Computed values

r²SCAN gives a (100)-oriented C2CoTb surface (Amm2, no. 38) (no spin) a work function φ of 2.19 eV. r²SCAN predicts that LiSrBS3 (Pnma) has a splitting between the lowest and next conduction bands at the conduction band minimum of 0.50 eV, a smallest separation ΔE_min to the next band for near-edge hole states of 0.00 eV, a mh* along the lightest direction of 0.68 m₀, a maximum eigenvalue of the hole effective-mass tensor of 6.62 m₀, an abs(Ev↑ − Ev↓) of 0.00 eV and a separation ΔE between the top valence band and the next lower band at the hole band edge of 0.05 eV. r²SCAN predicts that S3Sc6Se (P21/m, no. 11) has a shear modulus μ of 46 GPa and a Young modulus of 117 GPa. r²SCAN predicts that a (201)-oriented CdGe2Ho2 surface (P4/mbm, no. 127) has a specific surface energy of 1.16 J m-2. r²SCAN gives Cu2LiS4Sb (I-42m, no. 121) a density ρ of 3.97 g/cm3, a ΔE vs. competing phases of 14 meV atom⁻¹ and a cohesive energy per atom of 3.50 eV per atom. r2SCAN+rVV10 predicts that CdSSe4Zn4 (Imm2, no. 44) has an equilibrium morphology flatness of 1.03. r2SCAN+rVV10 gives InS6Sc3 (C2/c, no. 15) a compression modulus of 61 GPa. r2SCAN+rVV10 (on a learned potential's structures, which DFT didn't relax again where its forces were small, with any size correction from that potential's own relaxations) gives O8Pb2Ti3 (C2/m, no. 12) a 3D O vacancy migration barrier of 2.02 eV. r²SCAN predicts that AlHf2Si2 (P4/mbm, no. 127) has a formation enthalpy of -0.57 eV per atom. r2SCAN+rVV10 gives a (332)-oriented GaHf4P surface (P4/mcc, no. 124) a specific surface energy of 2.36 J m-2. Experiment gives SrHfO3 (Pnma) a band gap of 6.1 eV (film, spectroscopic ellipsometry). HSE gives SrHfO3 (Pnma) a calculated energy band gap of 5.88 eV. r²SCAN predicts that a (103)-oriented Er3Sb2Se surface (Immm, no. 71) has a specific surface energy of 0.58 J m-2. r2SCAN+rVV10 predicts that ErNiIn (P-62m) (remark: 4f levels left out) has a calculated energy band gap of 0.00 eV. DD-RSH-CAM, as a correction to r2SCAN gives the (0001) surface of La3BiO6 (R-3) a depth of the valence band maximum below the vacuum level from DD-RSH-CAM of 4.40 eV and a depth of the DD-RSH-CAM conduction band minimum below the vacuum level of -0.25 eV. HSE predicts that Ba3Al2O6 (I4/mmm) has a calculated energy band gap of 3.06 eV. r2SCAN, against HSE06's band edges gives rhenium replacing carbon (ReC) in B4C (boron carbide) (Cm, no. 8) a donor depth below Ec of 2.23 eV, an acceptor ionization energy of 1.93 eV and a depth ΔE of the deepest defect level from the closer of Ec and Ev of 1.87 eV. HSE predicts that Cu8TiSn3S12 (P1) has a volume of 20.0 A^3/atom. r²SCAN predicts that Ta5Mo2 (C2/m) has a shear modulus μ of 81 GPa and a Young modulus of 216 GPa. r²SCAN gives GaSeSi (R-3m, no. 166) a volume of 23.9 A^3/atom. the study of a defect (r2SCAN+rVV10, along one configuration coordinate) predicts that Ge on As's site in As16S17 (P1) has a Huang-Rhys factor of the defect of 21.4 and a room-temperature linewidth of the acceptor emission band of 0.40 eV. r²SCAN gives Al3Mn4V2 (I4/mmm, no. 139) a formation enthalpy of -0.27 eV per atom. r²SCAN gives PdGe15Te8Se8 (P1) a maximum atomic magnetic moment μ_max of 0.46 μB, a spontaneous magnetization of 0.00 T, a magnitude of the spin polarization at the Fermi level of 0.00 % and a lowest energy among non-FM spin configurations, referenced to FM of -19 meV per magnetic atom. r²SCAN gives β′-AgZn a compression modulus of 109 GPa. r2SCAN+U+rVV10 gives 2H-CuAlO2 (P63/mmc) a net magnetization of 0.00 Bohr magnetons per atom. r²SCAN predicts that Mg2N3V (Cmc21, no. 36) has a net magnetization of 0.00 Bohr magnetons per atom. r2SCAN+rVV10 gives Ge2MnSe4 (C2/m, no. 12) a shear modulus μ of 17 GPa and a Young modulus of 42 GPa. r²SCAN predicts that Ca2O11Ta8 (I4/mmm, no. 139) has a formation enthalpy of -2.46 eV per atom. r²SCAN predicts that Se4Sn3Sr (Pm, no. 6) has a calculated energy band gap of 0.82 eV. r2SCAN+rVV10 gives Cd3Mg2S4Te (I-4m2, no. 119) a formation enthalpy of -1.05 eV per atom. r2SCAN+rVV10 gives a (130)-oriented Si4TaZr5 surface (P4/m, no. 83) a specific surface energy of 2.55 J m-2. r²SCAN predicts that the (010) surface of Hf3HgN (Cmcm) has a specific surface energy of 1.92 J m-2. r²SCAN predicts that K2SnTe4Zn (I-42m, no. 121) has a volume of 33.7 A^3/atom.